monoclinic Zn₅CdMg₂O₈ (space group Cm, no. 8) by MACE-MPA-0 (machine-learned potential) → E_f -1.81 eV/atom
InAlSb2 (space group P3m1) by GGA-PBEsol → mean atomic volume 31.8 Å^3/atom
hexagonal TiWS₂Te₂ (space group P6̄m2, no. 187), at 6 GPa by GGA-PBE → total magnetic moment per atom 0.08 μB/atom
rhombohedral SnZnO₃ (space group R3c, no. 161), +1.5% uniaxial strain along [0001] by GGA-PBE → average transverse strain -0.374 %
rhombohedral Sn₂Si₂CGe₃ (space group R3m, no. 160), -3% biaxial strain in the (0001) plane, other dimensions held by GGA-PBEsol → mean distance to the closest neighbouring atom 2.262 Å, d_min(Ge–first shell) 2.340 Å, longest Ge bond length in the first coordination shell 2.595 Å
NiWO4 (space group P2/c) by CHGNet 0.3.0 (machine-learned potential) → mean atomic volume 11.2 Å^3/atom [experiment: volume = 10.65 Å³/atom (diffraction)]
monoclinic ZnPb₅S₅Se (space group P2, no. 3) by HSE → calculated bandgap 1.25 eV
RuAs (space group P63/mmc) by rSCAN → DOS near E_F (about ±0.2 eV) 0.665 states/eV per atom, mean Fermi velocity ⟨v_F⟩ 4.779 10⁵ m/s